{"compound": "Ga2Al5", "space_group": "C2/m, no. 12", "method": "DFT-LDA", "density of electronic states g(E) within roughly 0.2 eV on either side of the Fermi level [states/eV per atom]": 0.374}
{"compound": "ordered Ge0.7Si0.3", "space_group": "R3m, no. 160", "method": "PET-OMAD-S (machine-learned potential)", "remark": "without LO-TO splitting", "highest Γ-point phonon frequency [1/cm]": 465}
{"compound": "ordered AgTa0.5Nb0.5O3", "space_group": "R3, no. 146", "method": "MACE-MPA-0 (machine-learned potential)", "remark": "without LO-TO splitting", "highest Γ-point phonon frequency [1/cm]": 868}
{"compound": "fcc Al", "expt.": "shear modulus = 25 GPa (fcc, 298 K), Young's modulus = 70 GPa (thin rod), C11 = 106.8 GPa (fcc, single crystal), C12 = 61 GPa (fcc, single crystal)", "method": "PW91", "density of electronic states g(E) within roughly 0.2 eV on either side of the Fermi level [states/eV per atom]": 0.396, "mean magnitude of the group velocity on the Fermi surface [10⁵ m/s]": 15.12, "G_VRH [GPa]": 29.22, "E_Hill [GPa]": 77.60, "elastic stiffness coefficient c11 [GPa]": 109.6, "elastic stiffness coefficient c12 [GPa]": 57.95}
{"compound": "MgNi2O3", "space_group": "P-3m1, no. 164", "system": "-3% biaxial strain parallel to (0001)", "method": "GGA-PBEsol", "a [Å]": 2.882, "cell parameter along the c axis [Å]": 7.321, "volumetric mass density [g/cm^3]": 5.982, "mean NN distance [Å]": 2.060, "shortest Mg–neighbor distance in the first coordination shell [Å]": 2.052, "first-shell Mg bond distance (max.) [Å]": 2.052}
{"compound": "ZrTe2", "space_group": "P-3m1, no. 164", "method": "PBE+D3(BJ)", "elastic stiffness coefficient c13 [GPa]": 16.35, "elastic stiffness coefficient c33 [GPa]": 62.03, "elastic stiffness coefficient c44 [GPa]": 24.82, "free-carrier plasma energy averaged over all directions [eV]": 3.157, "ab-plane unscreened plasma frequency [eV]": 3.550, "free-carrier plasma energy in the c direction [eV]": 2.166}
{"compound": "FeCoPtNi", "space_group": "Pmmm", "method": "SevenNet-l3i5 (machine-learned potential)", "lowest zone-center optical phonon frequency (negative if imaginary) [1/cm]": 61.50}
{"compound": "ordered Mo0.5W0.5S2", "space_group": "P-6m2, no. 187", "system": "-1% biaxial strain parallel to (0001)", "method": "PBE+D3(BJ)", "remark": "without LO-TO splitting", "highest Γ-point phonon frequency [1/cm]": 471}
{"compound": "SbBP2", "space_group": "R3m, no. 160", "method": "MS2", "calculated VBM–CBM gap [eV]": 0.00}
{"compound": "rocksalt CdO", "expt.": "volume = 12.94 Å³/atom (diffraction)", "method": "GGA-PBE", "atomic volume [Å³/atom]": 13.7}
{"compound": "In2SeS", "system": "sheet", "method": "HSE06@PBE", "calculated VBM–CBM gap [eV]": 2.26}
{"compound": "GaAl3N4", "space_group": "P3m1", "system": "-0.8% uniaxial strain along [0001]", "method": "DFT-LDA", "lowest zone-center optical phonon frequency (negative if imaginary) [1/cm]": 132.9}
{"compound": "As", "space_group": "Pm-3m, no. 221", "expt.": "As (R-3m): volume = 21.30 Å³/atom (4 K, diffraction)", "method": "SCAN", "atomic volume [Å³/atom]": 19.6}
{"compound": "ordered Ge0.125Si0.875", "space_group": "R3, no. 146", "system": "-1.5% biaxial strain parallel to (0001)", "method": "r²SCAN", "remark": "doubtful", "density of electronic states g(E) within roughly 0.2 eV on either side of the Fermi level [states/eV per atom]": 0.082}
{"compound": "AuCu3-type ScIn3", "method": "GGA-PBEsol", "polycrystalline P-wave velocity [km/s]": 3.733, "polycrystalline transverse sound velocity [km/s]": 1.925, "θ_D^el [K]": 228.8}
{"compound": "CdZnSSe", "space_group": "P3m1", "method": "Stillinger-Weber (force field)", "lowest zone-center optical phonon frequency (negative if imaginary) [1/cm]": 93.68}